With PBEsol+SOC, we obtain for stannite-type Cu2HgGeS4 (uniaxial strain ∥ [100]: -2%) a volume of 19.3 Å³ per atom. Measurements on unstrained Cu2HgGeS4 (I-42m) find a volume of 19.84 Å³/atom (diffraction).